Calculated properties

VWO5 (space group No. 107) (at 9 GPa) was studied in PBE, where its density of states within about 0.2 eV of the Fermi level equals 0.300 states/eV per atom.
tetragonal AGS (started as I-42d) was studied in rSCAN, where its calculated band gap equals 1.35 eV. As measured, AgGaS2 (I-42d) has a band gap of 2.73 eV.
Within Tersoff (force field), GeSi2 (space group No. 8) is found to have a volume of 20.8 Å³/atom.
Ti2MoCN2 (space group No. 44) was studied in r2SCAN, where its density of states within about 0.2 eV of the Fermi level equals 0.389 states/eV per atom.
CrFeCo6Si8 (space group R3) was studied in SevenNet-l3i5 (machine-learned potential), where its shear modulus (Hill average) equals 75.05 GPa, its Young's modulus (Hill average) equals 199.2 GPa, its elastic constant C11 equals 292.6 GPa, its elastic constant C12 equals 138.9 GPa, its elastic constant C13 equals 135.8 GPa and its elastic constant C33 equals 320.3 GPa.
Within revTPSS, PbCdTe2 (space group P-6m2) (remark: doubtful) is found to have a density of states within about 0.2 eV of the Fermi level of 0.338 states/eV per atom.
GaAlBN3 (space group P3m1) (at 1.5 GPa) was studied in PET-MAD-S 1.6 (machine-learned potential), where its volume equals 9.2 Å³/atom.
Within PBE, RbErFe4As4 (space group No. 65) is found to have a volume of 17.7 Å³/atom.
Within PBE+D3(BJ), MgZnCu (space group No. 74) (+2.4% uniaxial strain along [100]) is found to have a volume of 15.0 Å³/atom.
Within r2SCAN, AgNiPO4 (space group Pnma) is found to have a largest spin moment on one atom of 1.730 μB.
Within PBEsol, hexagonal-diamond Ge (space group P63/mmc) is found to have a lattice constant a of 3.997 Å, a lattice constant c of 6.584 Å, a density of 5.296 g/cm³ and a mean distance to the nearest neighbour of 2.451 Å. Experimentally, Ge (P63/mmc) has a = 3.986, c = 6.577 Å (nanostructure, synchrotron X-ray diffraction). Experimentally, Ge (α, Fd-3m) has a density of 5.32 g/cm³.
Within LDA, Sr3Hf2PbO9 (space group P-3m1) (remark: doubtful: it includes the strain energy of another functional's geometry) is found to have a formation energy of -3.14 eV/atom.
Within PET-MAD-S 1.6+D3(BJ) (machine-learned potential), ordered BeI1.25Br0.75 (space group No. 1) (-0.5% biaxial strain in the (001) plane) is found to have a volume of 31.4 Å³/atom.
Within PBE, ordered CdSe0.5Te0.5 (space group No. 166) is found to have a density of states within about 0.2 eV of the Fermi level of 0.310 states/eV per atom and a mean Fermi velocity of 4.499 10⁵ m/s.
AlInGa6Sb6As2 (space group Imm2) (-1.6% uniaxial strain along [010]) was studied in PET-OMat-S+D3(BJ) (machine-learned potential), where its volume equals 28.0 Å³/atom.
MoVTe4 (space group P-6m2) was studied in rev-vdW-DF2, where its magnetic moment equals 0.15 μB/atom.
Within PBEsol, TiTaMo2 (space group P4/mmm) is found to have a density of states within about 0.2 eV of the Fermi level of 1.208 states/eV per atom, a mean Fermi velocity of 4.602 10⁵ m/s, a Drude plasma energy (mean over directions) of 7.814 eV, a Drude plasma energy (in the basal plane) of 7.808 eV, a Drude plasma energy (along c) of 7.827 eV and a resistivity times mean free path, ρλ (mean over directions) of 4.887 10⁻¹⁶ Ω m².
Ag2InSn (space group No. 156) (+1% biaxial strain in the (0001) plane) was studied in PBEsol, where its volume equals 21.1 Å³/atom.
Within revPBE, dinickel germanide (space group No. 194) is found to have a volume of 12.2 Å³/atom.
Within revPBE, Pb3CdS4 (space group No. 47) (-1% biaxial strain in the (001) plane) is found to have an energy relative to the unstrained cell of 1.695 meV/atom and a mean in-plane stress, positive in tension of -0.977 GPa.
FeCoB2 (space group No. 31) was studied in RPBE, where its density of states within about 0.2 eV of the Fermi level equals 0.598 states/eV per atom, its spin polarisation near the Fermi level equals -68.60 % and its largest spin moment on one atom equals 1.167 μB.
Li2TaNbO6 (space group No. 146) (-1.5% uniaxial strain along [0001]) was studied in PBEsol, where its energy relative to the unstrained cell equals 1.642 meV/atom and its uniaxial stress, positive in tension equals -3.174 GPa.
GaAlB3N5 (space group No. 160) (+0.75% biaxial strain in the (11-20) plane) was studied in PBEsol, where its hole mass (harmonic mean over directions) equals 0.946 m_e, its energy relative to the unstrained cell equals 1.632 meV/atom and its mean in-plane stress, positive in tension equals 4.655 GPa.
Within LDA, ordered CdTe0.75Se0.25 (space group No. 215) (+1.5% biaxial strain in the (111) plane) is found to have a calculated band gap of 0.35 eV.